DFT results

We ran DFT-r2SCAN on orthorhombic TlAuS (101) (space group Cmce, orthorhombic) and found that its surface energy γ is 0.2 J/m^2. When cubic Sc₂Fe₃Co (space group P4₃32, cubic) is calculated with DFT-r2SCAN, the incompressibility is 127 GPa. When monoclinic Zr₄O₅N₂ (11-1) (space group Cc, monoclinic) is calculated with DFT-r2SCAN, the surface energy γ is 1.1 J/m^2. When SiO2 (P3221) is measured, the volume is 13.03 Å³/atom (diffraction). We ran DFT-r2SCAN on SiO2 (space group I-42d) and found that its cell volume per atom is 11 Å³/atom. When orthorhombic Cd₃Se₄ (space group C222, orthorhombic) is calculated with r2SCAN+rVV10, with independent particles, the k_film(193 nm) is 1.65 and the film refractive index at 193 nm is 2.07. We ran DFT-r2SCAN on Bi2Se2S (space group P-3m1) and found that its ρ is 6.83 g/cm^3, its E_hull (compound itself excluded from the hull) is -2 meV/atom and its cohesive energy (E_coh) is 2.95 eV atom⁻¹. When La3Al2I4 (space group P3m1) is calculated with DFT-r2SCAN, the ρ is 4.79 g/cm^3, the E_hull (compound itself excluded from the hull) is 1 meV/atom, the cohesive energy (E_coh) is 3.99 eV atom⁻¹ and the D(E_F) is 0.27 per eV per atom. We ran DFT-PBEsol on monoclinic actinium oxide (40-3) (space group C2/m, monoclinic) and found that its ionization potential is 4.4 eV. We ran DFT-r2SCAN on trigonal CaAlON (space group P3m1, trigonal) and found that its formation energy is -2.3 eV atom⁻¹. When tetragonal ordered Hf₀.₇₅Ti₀.₂₅NiGe (103) (space group I-42m, tetragonal) (without spin polarization) is calculated with DFT-r2SCAN (remark: may be polar), the surface energy γ is 2.5 J/m^2. We ran DFT-PBEsol on NaCl-type tin monophosphide (100) and found that its workfunction is 4.3 eV. We ran r2SCAN+rVV10 on cubic tin disulfide (210) (space group Fd-3m, cubic) and found that its surface energy γ is 0.5 J/m^2. We ran DFT-r2SCAN on elpasolite Cs₂KCrF₆ (111) and found that its surface energy γ is 0.4 J/m^2. We ran DFT-HSE06 on rhombohedral LiCuSb₂Te₄ (space group R3m, rhombohedral) and found that its computed band gap E_g is 0.9 eV. When monoclinic Cu₃Ge₁₈O₃₂ (space group Pm, monoclinic) is calculated with DFT-r2SCAN, the magnetic moment is 0.0 μB/atom. When hexagonal ScMg₃B₈ (space group P6/mmm, hexagonal) is calculated with DFT-PBEsol, the electrical resistivity of a square nanowire 8 nm wide at 300 K is 17.3 uOhm cm. When tetragonal ordered Ba₀.₅Sr₀.₅Cu₂O₂ (space group I-4m2, tetragonal) is calculated with r2SCAN+U, the magnetic moment is 0.0 μB/atom. When HgAl2SiAs4 (space group I-42m) is calculated with r2SCAN+rVV10, the magnetic moment is 0.0 μB/atom. When monoclinic Cu(CO)(HF)(BF₄) (space group P2₁/m, monoclinic) is calculated with the Bethe-Salpeter equation for an X-ray absorption spectrum (on r2SCAN's bands), the Bethe–Salpeter O 1s photoabsorption cross section at the lowest-energy peak is 7.15 Mb. When orthorhombic ScHfB₄ (110) (space group Pmma, orthorhombic) is calculated with DFT-r2SCAN, the workfunction is 3.8 eV. When the (001) surface of K2HgZn2GeTe6 (space group C2/c) is calculated with r2SCAN+rVV10, the ionization potential is 4.6 eV. When rhombohedral Ba₂Pt₃O₈ (space group R-3m, rhombohedral) is calculated with DFT-HSE06, the computed band gap E_g is 2.0 eV. When hexagonal vanadium monoxide (space group P6₃/mmc, hexagonal) is calculated with HSEsol, the highest magnetic moment on any atom is 2.04 μ_B and the μ_0M_s is 0.00 T. We ran r2SCAN+rVV10 on trigonal Ca₄Zn₂Te₃ (01-12) (space group P-3m1, trigonal) and found that its workfunction is 3.6 eV.